{"formula": "Ti2W3N6", "sg": "P63/mcm", "xc": "r2SCAN", "G-modulus [GPa]": 181, "tensile modulus [GPa]": 449}
{"formula": "Mg3Ni2Ge", "sg": "Fd-3m", "xc": "r2SCAN", "calculated density [g/cm3]": 4.76, "formation energy ΔE_cp relative to the most competing phases [meV atom⁻¹]": -3, "cohesive energy (E_coh) [eV/atom]": 3.35, "electronic density of states at the Fermi level N(E_F) [per eV per atom]": 0.49}
{"formula": "Sr3Th3F16", "sg": "P31m", "xc": "DD-r²SCANH with spin-orbit coupling", "E_g^dir − E_g (DD-r2SCANH) [eV]": 0.00}
{"formula": "NaLaTi2O6", "sg": "Pmc21", "case": "(111) surface", "xc": "r2SCAN", "γ_surf [J m-2]": 1.21}
{"formula": "Li3TlTiSe4", "sg": "Pnma", "xc": "the study of doping limits (r²SCAN+rVV10, against HSE06's band edges)", "p-type Fermi-level pinning energy above the valence-band maximum [eV]": 0.57, "n-type dopability limit below the conduction-band minimum (CBM) [eV]": 0.92, "lower of the n-type and p-type doping limits [eV]": 0.57}
{"formula": "Cu13O7", "sg": "P-1", "xc": "r²SCAN+U+rVV10", "calculated density [g/cm3]": 6.23, "formation energy ΔE_cp relative to the most competing phases [meV atom⁻¹]": 30}
{"formula": "Ti2Ta3Re3N12", "sg": "P-62m", "xc": "r2SCAN", "volume [Å3/atom]": 11.3}
{"formula": "Sr2BiScO6", "sg": "P21/c", "xc": "r²SCANh", "calculated band gap [eV]": 3.64}
{"formula": "ordered SrPbTe0.5Se1.5", "sg": "I4/mmm", "case": "(100) surface", "xc": "r²SCAN+rVV10", "valence band maximum below the vacuum level [eV]": 4.35}
{"formula": "AuSb3I12Br8Cl24", "sg": "P-1", "xc": "HSE06", "calculated band gap [eV]": 0.53}
{"formula": "SrLaMgAsO6", "sg": "R3", "xc": "r2SCAN", "calculated density [g/cm3]": 6.09, "formation energy ΔE_cp relative to the most competing phases [meV atom⁻¹]": 21, "cohesive energy (E_coh) [eV/atom]": 5.53}
{"formula": "SrCdS2", "sg": "R-3m", "case": "(10-17) surface", "xc": "r²SCAN+rVV10", "γ_surf [J m-2]": 0.66}
{"formula": "Ba7Ru8Ga24", "sg": "P4/mmm", "xc": "r2SCAN", "volume [Å3/atom]": 22.9}
{"formula": "Ga19Sn5IrO40", "sg": "Cm", "xc": "r²SCANh", "heat of formation [eV/atom]": -1.99}
{"formula": "Cs3LaThSnS6", "sg": "P6322", "xc": "HSE06", "calculated minimum direct band gap [eV]": 2.87}
{"formula": "NaTa2N3", "sg": "P-3m1", "case": "(01-12) surface", "xc": "r2SCAN", "work function [eV]": 2.78}
{"formula": "NaCuSe", "sg": "Pnma", "case": "(100) surface", "xc": "the study of adsorption in HSE06 (starting from r²SCAN's structures)", "HSE06 adsorption energy of CO [eV]": -0.18}
{"formula": "Cu3Nb2O8", "sg": "P-1", "xc": "HSE06", "calculated band gap [eV]": 3.24, "expt.": "Cu3Nb2O8 (P-1): band gap 2.5 eV (film, 145 nm, 295 K, UV-vis absorption edge)"}
{"formula": "LiGeSi3As4", "sg": "Cm", "xc": "r²SCAN+rVV10", "magnetic moment [μ_B/atom]": 0.00}
{"formula": "27H-SiC", "xc": "HSE06", "calculated minimum direct band gap [eV]": 3.76, "expt.": "SiC (3C, F-43m): smallest direct gap 6.0 eV (298 K)"}
{"formula": "InGe6Se8", "sg": "R-3", "case": "(0001) surface", "xc": "r²SCAN+rVV10", "work function [eV]": 5.52}
{"formula": "Hf2Nb3C2", "sg": "I4/mmm", "xc": "r2SCAN", "surface energy of the most stable facet and termination [J m-2]": 2.06, "work function ϕ of the energetically favoured termination of the easiest-to-form crystal face [eV]": 4.16}
{"formula": "Co3SnBi", "sg": "Pnma", "xc": "r²SCAN+rVV10", "bulk modulus B [GPa]": 125}
{"formula": "Ba4Pd4H", "sg": "Pmm2", "case": "non-spin-polarized", "xc": "r2SCAN", "heat of formation [eV/atom]": -0.50}